We ran PET-OMat-S (machine-learned potential) on Bi3K3Te2SSe3 (Cm, monoclinic) and found that its volume is 33 Å³/atom.
When B3 ZnO (-1.2% [001] uniaxial strain) is calculated with PBEsol, the volume is 12 Å³/atom. Experiment gives unstrained ZnO (P63mc) a volume of 11.90 Å³/atom (293 K, diffraction).
We ran MACE-MPA-0 (machine-learned potential) on Zn2Cd3S4Se (R3m, rhombohedral) and found that its volume is 24 Å³/atom.
We ran PET-OMat-S (machine-learned potential) on C11b Cr2Al (I4/mmm) and found that its volume is 13 Å³/atom.
We ran GFN1-xTB (tight binding) on GeSi7 (I-42m) (+3% biaxial strain in the (001) plane) and found that its volume is 23 Å³/atom.
We ran HSE06 on NbSnGe2 (Pmc21, orthorhombic) and found that its volume is 19 Å³/atom.
We ran MACE-MPA-0 (machine-learned potential) on PbCdCu2Te4 (I-42m, tetragonal) and found that its volume is 32 Å³/atom.
When GaPO4 (I-4, tetragonal) is calculated with r2SCAN, the volume is 15 Å³/atom. In the lab, GaPO4 (P3121) shows a volume of 12.74 Å³/atom (293 K, diffraction).
We ran HSE06+D3(BJ) on Bi3S3Se2 (I4/mmm, tetragonal) (remark: doubtful: this method may have relaxed the cell to another structure than the given one) and found that its volume is 24 Å³/atom.
We ran PBE0 on chalcopyrite CdGeP2 (biaxial ε_∥ = -1%, (001) plane) and found that its volume is 22 Å³/atom. In experiments on unstrained CdGeP2 (I-42d), the volume is 22.15 Å³/atom (diffraction).
When W3V2Zr2 (R-3m, rhombohedral) is calculated with PBEsol, the volume is 16 Å³/atom.
We ran r²SCAN+rVV10 on Si2STe2Se (Cm) and found that its volume is 31 Å³/atom.
When Al3GaAs4 (P-43m, cubic) (biaxial ε_∥ = +3%, (001) plane) is calculated with PBEsol, the volume is 24 Å³/atom.
When CaCrMnP2 (I-4m2) is calculated with r2SCAN (remark: doubtful: it relaxed to a cell whose proportions differ from the given one's by over 8%), the volume is 17 Å³/atom.
When GaSbO3 (R3m, rhombohedral) is calculated with PBEsol, the volume is 12 Å³/atom.
We ran r2SCAN on H4PbNCl3 (R3, rhombohedral) (under an applied pressure of 8 GPa) and found that its volume is 16 Å³/atom.
When GaPd2Al (Cmcm, orthorhombic) is calculated with r2SCAN, the volume is 14 Å³/atom.
We ran LDA on YGaN2 (P-4m2) (+0.5% uniaxial strain along [100]) and found that its volume is 14 Å³/atom.
We ran WC on LaAuZn (P-6m2) and found that its volume is 22 Å³/atom.
When PtNbTa2 (P4/mmm, tetragonal) is calculated with r2SCAN, the volume is 17 Å³/atom.
We ran PBEsol on Bi4Sr4Rb3K (I4mm, tetragonal) and found that its volume is 46 Å³/atom.
We ran HSE06 on SrO2 (Cmcm, orthorhombic) and found that its volume is 17 Å³/atom. Measurements on SrO2 (I4/mmm) find a volume of 13.76 Å³/atom (diffraction).
When Ca3SrO4 (Cmmm) is calculated with optPBE-vdW, the volume is 15 Å³/atom.
When Ta2Hf (P-6m2, hexagonal) is calculated with HSE06, the volume is 19 Å³/atom.